AlSb; PBEsol; mean phonon thermal conductivity κph at a temperature of 300 K 41.05 W m⁻¹ K⁻¹; mean κ_lat of the monoisotopic crystal at T = 300 K 41.92 W m⁻¹ K⁻¹ [experiment: thermal conductivity = 60 W/(m K) (298 K, undoped)]
GaAlAs2 (C2/m); PET-OMat-S+D3(BJ) (machine-learned potential); mean phonon thermal conductivity κph at a temperature of 300 K 21.37 W m⁻¹ K⁻¹; mean κ_lat of the monoisotopic crystal at T = 300 K 21.60 W m⁻¹ K⁻¹ [experiment: Al0.5Ga0.5As (alloy, F-43m): thermal conductivity = 11 W/(m K) (alloy)]
TeAsI (P3m1); r²SCAN+D3(BJ) (remark: doubtful); mean phonon thermal conductivity κph at a temperature of 300 K 2.886 W m⁻¹ K⁻¹; 300 K lattice thermal conductivity (LTC) transverse to the c axis 3.961 W m⁻¹ K⁻¹; c-axis component of the lattice thermal conductivity tensor at 300 K 0.734 W m⁻¹ K⁻¹; mean κ_lat of the monoisotopic crystal at T = 300 K 2.895 W m⁻¹ K⁻¹
monoclinic HfO2 (P21/c), [001] axis strained uniaxially by +1%; PET-OMAD-S (machine-learned potential); mean phonon thermal conductivity κph at a temperature of 300 K 11.03 W m⁻¹ K⁻¹; mean κ_lat of the monoisotopic crystal at T = 300 K 11.07 W m⁻¹ K⁻¹ [experiment: unstrained HfO2 (monoclinic, P21/c): thermal conductivity = 1.67 W/(m K) (311 K)]
ordered CdTe0.5Se0.5 (P-4m2); PBEsol; mean phonon thermal conductivity κph at a temperature of 300 K 4.612 W m⁻¹ K⁻¹; 300 K lattice thermal conductivity (LTC) transverse to the c axis 4.702 W m⁻¹ K⁻¹; c-axis component of the lattice thermal conductivity tensor at 300 K 4.433 W m⁻¹ K⁻¹; mean κ_lat of the monoisotopic crystal at T = 300 K 4.675 W m⁻¹ K⁻¹
MoN2 (P63/mmc), P = 10 GPa; PET-OMat-S+D3(BJ) (machine-learned potential); mean phonon thermal conductivity κph at a temperature of 300 K 180.4 W m⁻¹ K⁻¹; 300 K lattice thermal conductivity (LTC) transverse to the c axis 184.0 W m⁻¹ K⁻¹; c-axis component of the lattice thermal conductivity tensor at 300 K 173.2 W m⁻¹ K⁻¹; mean κ_lat of the monoisotopic crystal at T = 300 K 292.9 W m⁻¹ K⁻¹
ordered Sc0.25In0.25Al0.5N (R-3m), P = 5 GPa; PET-OMat-S+D3(BJ) (machine-learned potential); mean phonon thermal conductivity κph at a temperature of 300 K 15.20 W m⁻¹ K⁻¹; 300 K lattice thermal conductivity (LTC) transverse to the c axis 17.11 W m⁻¹ K⁻¹; c-axis component of the lattice thermal conductivity tensor at 300 K 11.37 W m⁻¹ K⁻¹; mean κ_lat of the monoisotopic crystal at T = 300 K 15.21 W m⁻¹ K⁻¹
CuAu-ordered Ga0.5Al0.5N (P-4m2), P = 12 GPa; PET-OMAD-S (machine-learned potential); mean phonon thermal conductivity κph at a temperature of 300 K 180.0 W m⁻¹ K⁻¹; 300 K lattice thermal conductivity (LTC) transverse to the c axis 198.5 W m⁻¹ K⁻¹; c-axis component of the lattice thermal conductivity tensor at 300 K 143.0 W m⁻¹ K⁻¹; mean κ_lat of the monoisotopic crystal at T = 300 K 199.7 W m⁻¹ K⁻¹
CaTe (P63/mmc); PET-OMAD-S (machine-learned potential); mean phonon thermal conductivity κph at a temperature of 300 K 6.075 W m⁻¹ K⁻¹; 300 K lattice thermal conductivity (LTC) transverse to the c axis 3.949 W m⁻¹ K⁻¹; c-axis component of the lattice thermal conductivity tensor at 300 K 10.33 W m⁻¹ K⁻¹; mean κ_lat of the monoisotopic crystal at T = 300 K 6.229 W m⁻¹ K⁻¹
ordered In0.25Al0.75As (P-43m), [001] axis strained uniaxially by -1.6%; PET-MAD-S 1.6 (machine-learned potential); mean phonon thermal conductivity κph at a temperature of 300 K 27.94 W m⁻¹ K⁻¹; 300 K lattice thermal conductivity (LTC) transverse to the c axis 28.36 W m⁻¹ K⁻¹; c-axis component of the lattice thermal conductivity tensor at 300 K 27.11 W m⁻¹ K⁻¹; mean κ_lat of the monoisotopic crystal at T = 300 K 28.01 W m⁻¹ K⁻¹
CuAgAl2O4 (P-6m2), 1 + 1 superlattice; PET-OMat-S (machine-learned potential); mean phonon thermal conductivity κph at a temperature of 300 K 30.50 W m⁻¹ K⁻¹; 300 K lattice thermal conductivity (LTC) transverse to the c axis 34.63 W m⁻¹ K⁻¹; c-axis component of the lattice thermal conductivity tensor at 300 K 22.25 W m⁻¹ K⁻¹; mean κ_lat of the monoisotopic crystal at T = 300 K 30.80 W m⁻¹ K⁻¹
Be3CdTe4 (P-43m); PET-MAD-S 1.6 (machine-learned potential); mean phonon thermal conductivity κph at a temperature of 300 K 12.92 W m⁻¹ K⁻¹; mean κ_lat of the monoisotopic crystal at T = 300 K 13.57 W m⁻¹ K⁻¹
ordered CuIn0.5Ga0.5Se2 (I-4); PET-OMAD-S+D3(BJ) (machine-learned potential); mean phonon thermal conductivity κph at a temperature of 300 K 5.278 W m⁻¹ K⁻¹; 300 K lattice thermal conductivity (LTC) transverse to the c axis 5.324 W m⁻¹ K⁻¹; c-axis component of the lattice thermal conductivity tensor at 300 K 5.186 W m⁻¹ K⁻¹; mean κ_lat of the monoisotopic crystal at T = 300 K 5.330 W m⁻¹ K⁻¹
K2NiF4-type Ba2SnO4; PBEsol; mean phonon thermal conductivity κph at a temperature of 300 K 4.480 W m⁻¹ K⁻¹; 300 K lattice thermal conductivity (LTC) transverse to the c axis 4.705 W m⁻¹ K⁻¹; c-axis component of the lattice thermal conductivity tensor at 300 K 4.030 W m⁻¹ K⁻¹; mean κ_lat of the monoisotopic crystal at T = 300 K 4.498 W m⁻¹ K⁻¹
SrSiO3 (Pm-3m), [110] axis strained uniaxially by -2.4%; PET-MAD-S 1.6 (machine-learned potential); mean phonon thermal conductivity κph at a temperature of 300 K 15.78 W m⁻¹ K⁻¹; mean κ_lat of the monoisotopic crystal at T = 300 K 15.87 W m⁻¹ K⁻¹
MgZn3O4 (Amm2); PET-OMat-S (machine-learned potential); mean phonon thermal conductivity κph at a temperature of 300 K 19.63 W m⁻¹ K⁻¹; mean κ_lat of the monoisotopic crystal at T = 300 K 20.61 W m⁻¹ K⁻¹
CsLiO (P4/nmm); PBEsol (remark: doubtful); mean phonon thermal conductivity κph at a temperature of 300 K 3.875 W m⁻¹ K⁻¹; mean κ_lat of the monoisotopic crystal at T = 300 K 3.887 W m⁻¹ K⁻¹
SnSSe (I41md); PET-MAD-S 1.6 (machine-learned potential); mean phonon thermal conductivity κph at a temperature of 300 K 4.228 W m⁻¹ K⁻¹; 300 K lattice thermal conductivity (LTC) transverse to the c axis 4.245 W m⁻¹ K⁻¹; c-axis component of the lattice thermal conductivity tensor at 300 K 4.193 W m⁻¹ K⁻¹; mean κ_lat of the monoisotopic crystal at T = 300 K 4.282 W m⁻¹ K⁻¹
ordered Sn0.25Si0.75 (R3m); PET-OMAD-S (machine-learned potential); mean phonon thermal conductivity κph at a temperature of 300 K 35.41 W m⁻¹ K⁻¹; 300 K lattice thermal conductivity (LTC) transverse to the c axis 38.32 W m⁻¹ K⁻¹; c-axis component of the lattice thermal conductivity tensor at 300 K 29.59 W m⁻¹ K⁻¹; mean κ_lat of the monoisotopic crystal at T = 300 K 39.17 W m⁻¹ K⁻¹
monoclinic Ga2O3; PET-OMat-S (machine-learned potential); mean phonon thermal conductivity κph at a temperature of 300 K 13.92 W m⁻¹ K⁻¹; mean κ_lat of the monoisotopic crystal at T = 300 K 14.05 W m⁻¹ K⁻¹ [experiment: thermal conductivity = 21 W/(m K) (β)]
ordered Sc0.5Al0.5N (Pmc21), [010] axis strained uniaxially by +1.5%; PET-MAD-S 1.6 (machine-learned potential) (remark: doubtful: it relaxed to a cell whose proportions differ from the given one's by over 8%); mean phonon thermal conductivity κph at a temperature of 300 K 47.47 W m⁻¹ K⁻¹; mean κ_lat of the monoisotopic crystal at T = 300 K 47.48 W m⁻¹ K⁻¹
LiIO3 (P63); PET-MAD-S 1.6+D3(BJ) (machine-learned potential); mean phonon thermal conductivity κph at a temperature of 300 K 2.895 W m⁻¹ K⁻¹; 300 K lattice thermal conductivity (LTC) transverse to the c axis 2.770 W m⁻¹ K⁻¹; c-axis component of the lattice thermal conductivity tensor at 300 K 3.145 W m⁻¹ K⁻¹; mean κ_lat of the monoisotopic crystal at T = 300 K 2.902 W m⁻¹ K⁻¹ [experiment: thermal conductivity = 0.65 W/(m K) (α, single crystal, along c), thermal conductivity = 1.27 W/(m K) (in the basal plane, 298 K)]
La2TaVO8 (I-4m2); r²SCAN; mean phonon thermal conductivity κph at a temperature of 300 K 5.407 W m⁻¹ K⁻¹; 300 K lattice thermal conductivity (LTC) transverse to the c axis 4.940 W m⁻¹ K⁻¹; c-axis component of the lattice thermal conductivity tensor at 300 K 6.342 W m⁻¹ K⁻¹; mean κ_lat of the monoisotopic crystal at T = 300 K 5.410 W m⁻¹ K⁻¹
NaLuS2 (R-3m); r²SCAN; mean phonon thermal conductivity κph at a temperature of 300 K 4.604 W m⁻¹ K⁻¹; 300 K lattice thermal conductivity (LTC) transverse to the c axis 5.697 W m⁻¹ K⁻¹; c-axis component of the lattice thermal conductivity tensor at 300 K 2.420 W m⁻¹ K⁻¹; mean κ_lat of the monoisotopic crystal at T = 300 K 4.620 W m⁻¹ K⁻¹